Simulation summary

Within HSE06@PBE, a neutral Se-on-Cd antisite defect (SeCd) (site 2 of 2) in a sheet of Cd2AsPSe6 (30-atom cell) (remark: doubtful) is found to have an electron affinity of 4.54 eV.

Within PBE+D4, FeB-type lanthanum monosilicide is found to have a density of states within about 0.4 eV of the Fermi level of 0.758 states/eV per atom.

Within PET-OMAD-S+D3(BJ) (machine-learned potential), Sn5S3Se7 (Cm) is found to have a volume of 22.8 Å³ per atom.

A P atom occupying a C lattice site (PC) (site 1 of 2) in 4H-carborundum (P63mc) (1 in 16) was studied in DFT (PBEsol), where its lattice constant a equals 3.116 Å, its lattice constant c equals 10.21 Å, its mean distance from the doped site to its 4 nearest neighbours equals 2.166 Å and its change in volume per atom equals 3.698 %.

Within DFT (PBE), a P atom occupying a Se lattice site (PSe) (next to 1 Cd and 3 Zn) in Zn3CdS2Se2 (P3m1) (12.5% P) (remark: doubtful: the moment doesn't fit the electron count, so bands are partly filled on this k-mesh) is found to have a net spin moment of the cell of 0.556 μB and a largest spin moment on one atom of 0.095 μB.

Within PET-OMat-S (machine-learned potential), Ti3W3Al2C4 (titanium tungsten aluminum carbide) (P-3m1) is found to have a shear modulus (Hill average) of 121.1 GPa, a Young's modulus (Hill average) of 298.6 GPa, an elastic constant C11 of 331.1 GPa, an elastic constant C12 of 96.82 GPa, an elastic constant C13 of 119.3 GPa and an elastic constant C33 of 343.6 GPa.

A (010)-oriented surface of Ba2AlAs (barium aluminum arsenide) (Amm2) (5.1 Å film) was studied in DFT (PBE), where its surface energy equals 0.57 J/m².

Within PET-OMat-S (machine-learned potential), zircon-type lanthanum orthovanadate is found to have a volume of 15.6 Å³ per atom. Experiment gives LaVO4 (P21/c) a volume of 13.91 Å³/atom (diffraction).

Within DFT (PBEsol), Au substituting for Mg (site 3 of 3) in Mg5ZnO6 (Cmmm) (1 in 20) is found to have a lattice constant a of 4.226 Å, a lattice constant b of 12.66 Å, a lattice constant c of 4.309 Å, a mean distance from the doped site to its 6 nearest neighbours of 2.276 Å and a change in volume per atom of 2.153 %.

Within r2SCAN+rVV10, a neutral Cu interstitial (Cu_i) in Ag2ZnO4 (silver zinc oxide) (I41/amd) (28-atom cell) is found to have a net spin moment of the cell of 0.999 μB and a largest spin moment on one atom of 0.418 μB.

Within r2SCAN+rVV10, a Zr atom occupying a Sn lattice site (ZrSn) in SnTiS3Se (P3m1) (1 in 4) (remark: doubtful: it includes the strain energy of another functional's geometry) is found to have a substitution energy of -3.10 eV.

Within MACE-MPA-0 (machine-learned potential), a (100)-oriented surface of intermetallic Ag3Al4 (C2/m) (5.7 Å film) is found to have a surface energy of 0.82 J/m².